Calculated properties

Compound & Space group & Case & Method & Remark & Result & experimental value \\
\hline
Mo2IrRh & I4/mmm & - & HSE & - & lowest optical phonon at the zone centre (negative if imaginary) 144.0 cm⁻¹ & - \\
CaZn4Se5 & I-4m2 & - & GGA-PBEsol & - & volume 24 Å³ per atom & - \\
CuO & P42/mmc & - & BEEF-vdW & - & volume 11 Å³ per atom & CuO (C2/c): volume 9.85 Å³/atom (diffraction) \\
Sr3V2O8 & R-3m & +1.5% (10-10) biaxial strain & GGA-PBEsol & - & lowest optical phonon at the zone centre (negative if imaginary) -78.09 cm⁻¹; mean electronic relative permittivity 3.884; long-wavelength refractive index (mean over directions) 1.971 & - \\
L12 NbRh3 & - & -1.5% (110) biaxial strain & r²SCAN & - & lowest optical phonon at the zone centre (negative if imaginary) 143.6 cm⁻¹ & - \\
Ti2CAs & P63/mmc & - & HISS & - & density of states within about 0.2 eV of the Fermi level 0.495 states/eV per atom & - \\
HfZrCSb & P-6m2 & - & r2SCAN+D3(BJ)-ATM+SOC & - & volume 18 Å³ per atom & - \\
NbGa & Cmcm & - & GGA-PBEsol & without LO-TO splitting & top optical phonon 304 cm⁻¹ & - \\
CoV2O6 & C2/m & - & rMS-RPBEl & - & net moment 0.3 μB per atom & saturation moment per atom 0.5 μB (powder, in a saturating field, 2 K, SQUID-VSM) \\
MgLaAuP2 & P3m1 & - & GGA-PBEsol & - & volume 21 Å³ per atom & - \\
GaBP2 & P-4m2 & at 4 gigapascals & GGA-PBEsol & - & volume 15 Å³ per atom & - \\
PbMg4Se5 & Imm2 & fixed PbCd4Se5 cell & revM06 & - & theoretical band gap 3.7 eV & - \\
Hf3Zr2SSe9 & P3m1 & - & r2SCAN+rVV10+SOC & - & energy of formation -1.6 eV per atom & - \\
La5NaS8 & I-4 & - & r²SCAN & - & mean electron mass 0.74 electron masses & - \\
Ca3Mn2O5 & Immm & - & r²SCAN & - & density 4.158 g/cm³; mean distance to the nearest neighbour 2.054 Å; lattice constant a 3.289 Å; lattice constant b 3.808 Å; lattice constant c 19.77 Å; mean distance from Mn to its 4 nearest neighbours 1.917 Å & - \\
Ti6PdPt & Pm-3 & +2.25% (110) biaxial strain & HSE & without LO-TO splitting & top optical phonon 303 cm⁻¹ & - \\
Co3Zn & P4/mmm & - & HSE & without LO-TO splitting & top optical phonon 279 cm⁻¹ & - \\
CuScSiTe4 & I-4 & - & GGA-PBEsol & - & energy of formation -0.3 eV per atom & - \\
ZrVBi & I4/mmm & - & GGA-PBEsol & without LO-TO splitting & top optical phonon 280 cm⁻¹ & - \\
CaScCu2Ga2 & P-3m1 & - & LAK & - & density of states within about 0.2 eV of the Fermi level 0.417 states/eV per atom & - \\
TaIrGe & F-43m & - & GGA-PBEsol & - & energy of formation -0.6 eV per atom & - \\
CaGaTaO5 & C2/c & - & MACE-MPA-0 (machine-learned potential) & doubtful: the cell is unstable against strain in DFT & shear modulus (Hill average) 26.77 GPa; Young's modulus (Hill average) 73.10 GPa; Poisson's ratio (Hill average) 0.365; longitudinal speed of sound in a polycrystal 4.703 km/s; transverse speed of sound in a polycrystal 2.168 km/s; elastic Debye temperature 305.3 K & - \\
Pd2In3 & P-3m1 & uniaxial strain ∥ [0001]: -2.4% & HSE & - & lowest optical phonon at the zone centre (negative if imaginary) 87.72 cm⁻¹ & - \\
Ca6ZrS8 & Fm-3m & - & DD-RSH-CAM & - & theoretical band gap 3.8 eV & - \\